Simulation summary

r2SCAN+rVV10 gives tetragonal Cl1 Fe1 O4 W1 in P4/nmm, tetragonal a largest atomic moment of 3.82 μB, a magnetisation of 0.00 T and a lead of parallel spins over the best other order of -40 meV per magnetic atom.
r2SCAN+U predicts that monoclinic Ba2 Co2 O5 in C2, monoclinic has a largest atomic moment of 2.65 μB and a magnetisation of 0.00 T.
r2SCAN predicts that monoclinic Bi1 O4 Os1 in C2/c, monoclinic has a largest atomic moment of 1.12 μB, a magnetisation of 0.00 T and a lead of parallel spins over the best other order of -208 meV per magnetic atom.
r2SCAN+U gives monoclinic Cr1 F5 Sc1 in C2/c, monoclinic (remark: the magnetic order is undecided) a largest atomic moment of 3.05 μB, a magnetisation of 0.45 T and a lead of parallel spins over the best other order of 0.0 meV per magnetic atom.
r2SCAN predicts that Cs5MnO4 in P-1 has a largest atomic moment of 2.98 μB, a magnetisation of 0.00 T and a lead of parallel spins over the best other order of -44.1 meV per magnetic atom.
r2SCAN gives monoclinic Cu1 O8 P2 Sr2 in C2/m, monoclinic a largest atomic moment of 0.68 μB, a magnetisation of 0.00 T and a lead of parallel spins over the best other order of -16 meV per magnetic atom.
r2SCAN gives rhombohedral Co3 Cs2 F12 Li1 in R-3m, rhombohedral a largest atomic moment of 3.03 μB.
r2SCAN+U gives MoO(PO4) in Cc a largest atomic moment of 0.43 μB, a magnetisation of 0.00 T and a lead of parallel spins over the best other order of -6 meV per magnetic atom.
r2SCAN+rVV10 predicts that orthorhombic Gd2 O1 Se2 in Pnma, orthorhombic has a largest atomic moment of 6.87 μB, a magnetisation of 0.00 T and a lead of parallel spins over the best other order of -5 meV per magnetic atom.
r2SCAN predicts that orthorhombic Ag1 Cu1 Gd2 Ge2 in Pmn2_1, orthorhombic has a largest atomic moment of 7.09 μB, a magnetisation of 0.00 T, a size of the spin polarisation at Fermi level of 0.0 % and a lead of parallel spins over the best other order of -3.3 meV per magnetic atom.
r2SCAN gives monoclinic Ba9 Sr40 Zn26 in P2/m, monoclinic (remark: the magnetic order is undecided) a largest atomic moment of 0.14 μB, a magnetisation of 0.00 T, a size of the spin polarisation at Fermi level of 4 % and a lead of parallel spins over the best other order of 302 meV per magnetic atom.
r2SCAN+U predicts that Ba2CoRuO6 in I4/mmm has a largest atomic moment of 2.72 μB, a magnetisation of 0.00 T, a size of the spin polarisation at Fermi level of 0.0 % and a lead of parallel spins over the best other order of -16 meV per magnetic atom.
r2SCAN+rVV10 gives trigonal Ba1 O6 Ru2 in P-31m, trigonal a largest atomic moment of 1.38 μB, a magnetisation of 0.00 T and a lead of parallel spins over the best other order of -255 meV per magnetic atom.
r2SCAN gives cubic Au1 La1 Li1 Mg1 in F-43m, cubic a largest atomic moment of 0.14 μB, a magnetisation of 0.11 T, a size of the spin polarisation at Fermi level of 25 % and a lead of parallel spins over the best other order of 23 meV per magnetic atom.
r2SCAN predicts that GdAuTl in F-43m has a largest atomic moment of 7.19 μB, a magnetisation of 1.14 T, a size of the spin polarisation at Fermi level of 72 % and a lead of parallel spins over the best other order of 25 meV per magnetic atom.
r2SCAN+U+rVV10 predicts that Fe2OBr4 in C2/m has a largest atomic moment of 3.47 μB, a magnetisation of 0.00 T and a lead of parallel spins over the best other order of -225 meV per magnetic atom.
In experiments on ScCrO3 (Pnma), the ordered moment is 2.7 μB (for Cr, 1.5 K, neutron powder diffraction). r2SCAN+rVV10 predicts that rhombohedral scandium chromite (ScCrO3) in R-3, rhombohedral has a largest atomic moment of 2.40 μB, a magnetisation of 0.00 T and a lead of parallel spins over the best other order of -21 meV per magnetic atom.
Measurements on F6 Mn1 Ni1 (LiSbF6 type, R-3) find a saturation moment per atom of 0.569 μB (4.2 K, magnetization vs 1/H). r2SCAN+U gives cubic F6 Mn1 Ni1 in Fm-3m, cubic a largest atomic moment of 2.58 μB, a magnetisation of 0.54 T and a lead of parallel spins over the best other order of 30.9 meV per magnetic atom.
r2SCAN+rVV10 gives trigonal As2 Cr4 O9 in P321, trigonal a largest atomic moment of 2.34 μB, a magnetisation of 0.00 T and a lead of parallel spins over the best other order of -133 meV per magnetic atom.
r2SCAN predicts that rhombohedral Be1 Ca2 Ir3 in R-3m, rhombohedral has a largest atomic moment of 0.20 μB, a magnetisation of 0.06 T, a size of the spin polarisation at Fermi level of 39 % and a lead of parallel spins over the best other order of -1 meV per magnetic atom.
r2SCAN+U predicts that Co2FeSb3O12 in P21212 has a largest atomic moment of 3.93 μB, a magnetisation of 0.00 T and a lead of parallel spins over the best other order of -117 meV per magnetic atom.
r2SCAN predicts that monoclinic Ag2 Ga1 Mn1 O4 in C2/m, monoclinic has a largest atomic moment of 3.24 μB, a magnetisation of 0.00 T and a lead of parallel spins over the best other order of -53 meV per magnetic atom.
r2SCAN+U gives monoclinic Fe3 O6 V1 in C2/m, monoclinic a largest atomic moment of 3.96 μB, a magnetisation of 0.21 T and a lead of parallel spins over the best other order of -142.2 meV per magnetic atom.
r2SCAN+U gives monoclinic Fe1 Na1 Nd1 O6 W1 in P2_1, monoclinic (remark: 4f moments left out) a largest atomic moment of 3.42 μB, a magnetisation of 0.00 T and a lead of parallel spins over the best other order of -5 meV per magnetic atom.